{"compound": "Ba₅Pd₄S", "space_group": "Immm, no. 71", "method": "r2SCAN", "energy of formation [eV/atom]": -0.9}
{"compound": "TlAlSiO₄", "space_group": "Pnma, no. 62", "method": "r2SCAN", "energy of formation [eV/atom]": -2.7}
{"compound": "Cu₂HgSnTe₃S", "space_group": "Cm, no. 8", "method": "r2SCAN+rVV10, harmonic", "lowest phonon among the waves that double the cell (negative if imaginary) by r2SCAN [cm⁻¹]": 24, "highest phonon at Γ without the LO shift by r2SCAN [cm⁻¹]": 296, "lowest optical phonon at Γ (negative if imaginary) by r2SCAN [cm⁻¹]": 34, "mean phonon frequency by r2SCAN [cm⁻¹]": 127, "zero-point energy by r2SCAN [meV per atom]": 23.6, "ratio of the lowest phonon gap's upper edge to its lower (1 if there is no gap) by r2SCAN": 1.06}
{"compound": "K₂CdSnTeSeS₂", "space_group": "Cm, no. 8", "method": "r2SCANh", "volume [Å³/atom]": 29}
{"compound": "TlCuSe₄", "space_group": "P2₁2₁2₁, no. 19", "method": "DD-r2SCANH with spin-orbit coupling", "excess of the least direct gap over the band gap by DD-r2SCANH [eV]": 0.00}
{"compound": "Ge₃Te₄", "space_group": "R-3m, no. 166", "method": "rev-vdW-DF2", "net moment [μB/atom]": 0.0}
{"compound": "MnTcN", "space_group": "P6₃mc, no. 186", "method": "r2SCAN", "density [g/cm³]": 8.41, "energy above competing phases [meV/atom]": 121, "cohesive energy [eV/atom]": 5.05}
{"compound": "Be₃Si₂", "space_group": "P-3, no. 147", "method": "r2SCAN", "states at Fermi level [per eV per atom]": 0.112}
{"compound": "Ga2Te5", "space_group": "P21/c", "method": "r2SCAN+rVV10", "energy of formation [eV/atom]": -0.2}
{"compound": "manganese silicon nitride", "space_group": "P4₁2₁2, no. 92", "method": "HSE06", "computed band gap [eV]": 3.6, "measured": "MnSiN2 (Pna21): band gap 3.5 eV (powder, diffuse reflectance)"}
{"compound": "YMg₅Al₉C₁₀", "space_group": "P1, no. 1", "method": "G0W0 with the Wannier-Mott model (from r2SCAN)", "remark": "with the binding by the Wannier-Mott model", "computed optical gap by G0W0 and the Bethe-Salpeter equation [eV]": 2.41, "energy of the lowest direct exciton by G0W0 and the Bethe-Salpeter equation [eV]": 2.45}
{"compound": "TaAlB4", "space_group": "P6/mmm", "system": "(0001) surface", "method": "r2SCAN", "work function [eV]": 4.9}
{"compound": "ordered Mg₀.₂₅Zn₀.₇₅O", "space_group": "P6₃mc, no. 186", "system": "shells: O 2p Zn 3d", "method": "PBEsol-1/2 on O 2p and Zn 3d", "excess of the least direct gap over the band gap in PBEsol-1/2 on O 2p and Zn 3d [eV]": 0.00}
{"compound": "Tl₃AsTe₃", "space_group": "P2₁3, no. 198", "system": "(100)-oriented surface", "method": "r2SCAN+rVV10", "ionization energy [eV]": 4.4}
{"compound": "high-temperature cubic Ni₃Sn", "method": "r2SCAN", "root-mean-square Fermi velocity [10⁵ m/s]": 5.16, "plasma frequency along a [eV]": 5.99, "plasma frequency along b [eV]": 5.99, "plasma frequency along c [eV]": 5.99}
{"compound": "RbNaIn₂Te₄", "space_group": "P4/mcc, no. 124", "method": "r2SCAN+rVV10", "computed band gap [eV]": 1.1}
{"compound": "Zr7Se12", "space_group": "P-31m", "method": "rev-vdW-DF2", "volume [Å³/atom]": 24}
{"compound": "Cs8AuTl6In5", "space_group": "C2/c", "method": "r2SCAN+rVV10", "net moment [μB/atom]": 0.0}
{"compound": "Tl₂Sn₂S₃", "space_group": "C2/c, no. 15", "method": "r2SCAN+rVV10", "density [g/cm³]": 6.44, "energy above competing phases [meV/atom]": -9, "cohesive energy [eV/atom]": 3.47, "measured": "Tl2Sn2S3 (monoclinic): density 6.54 g/cm³"}
{"compound": "CaYbSe₂", "space_group": "R-3m, no. 166", "method": "HSE06", "net moment [μB/atom]": 0.0}
{"compound": "Zn₂AlPSe₂", "space_group": "Cmc2₁, no. 36", "method": "r2SCAN+rVV10", "net moment [μB/atom]": 0.0}
{"compound": "ErHg₂Cd", "space_group": "Fm-3m, no. 225", "system": "(211)-oriented surface", "method": "LDA", "surface energy [J/m2]": 1.1}
{"compound": "ordered ScGa₀.₅Al₂.₅", "space_group": "P4/mmm, no. 123", "system": "(112)-oriented surface", "method": "r2SCAN+rVV10", "surface energy [J/m2]": 1.4}
{"compound": "LiNi₂P₂", "space_group": "I4/mmm, no. 139", "system": "spin-orbit: if heavy", "method": "r2SCAN", "resistivity at 300 K of a square wire 8 nm wide in r2SCAN, with any correction for spin-orbit coupling [μΩ cm]": 34.1}
{"compound": "Mg₂TaN₃", "space_group": "Cmc2₁, no. 36", "method": "r2SCAN", "shear modulus [GPa]": 57, "Young's modulus [GPa]": 150}
{"compound": "CoNi", "space_group": "R-3m, no. 166", "system": "(01-12)-oriented surface", "method": "r2SCAN", "work function [eV]": 5.0}
{"compound": "ThCuPSe", "space_group": "P3m1, no. 156", "method": "HSE06 with spin-orbit coupling", "computed band gap [eV]": 1.6}
{"compound": "SrCaCdSb₂", "space_group": "Cmc2₁, no. 36", "system": "temperature: 300", "method": "Boltzmann equation in PET-MAD, on a structure that the potential relaxed and DFT didn't", "share of the lattice thermal conductivity that is tunnelling between modes at 300 K by the Boltzmann equation in a learned potential [%]": 13.84, "share of the heat-carrying phonons' scattering that is by four-phonon collisions at 300 K by the Boltzmann equation in a learned potential [%]": 8.3, "free path beyond which half of the heat is carried at 300 K by the Boltzmann equation in a learned potential [nm]": 15.4, "lattice thermal conductivity along a at 300 K by the Boltzmann equation in a learned potential [W/(m K)]": 1.28, "lattice thermal conductivity along b at 300 K by the Boltzmann equation in a learned potential [W/(m K)]": 0.75, "lattice thermal conductivity along c at 300 K by the Boltzmann equation in a learned potential [W/(m K)]": 0.84}
{"compound": "MgGaAlSiN₄", "space_group": "I-4, no. 82", "method": "r2SCAN+rVV10", "density [g/cm³]": 3.99, "energy above competing phases [meV/atom]": 34, "cohesive energy [eV/atom]": 5.35}
{"compound": "PrNi2", "space_group": "Fd-3m", "method": "r2SCAN", "phonon-limited resistivity at 300 K along the best direction in r2SCAN [μΩ cm]": 22.64}
{"compound": "LiZrAlC₂", "space_group": "P2/m, no. 10", "method": "r2SCAN with spin-orbit coupling", "inversion energy by r2SCAN (negative if inverted) [eV]": -0.40}
{"compound": "Ba₂FeWO₆", "space_group": "I4/mmm, no. 139", "system": "temperature: 300", "method": "r2SCAN+U", "share of the heat-carrying phonons' scattering that is by four-phonon collisions at 300 K by the Boltzmann equation in r2SCAN+U [%]": 5.9, "free path beyond which half of the heat is carried at 300 K by the Boltzmann equation in r2SCAN+U [nm]": 15.4}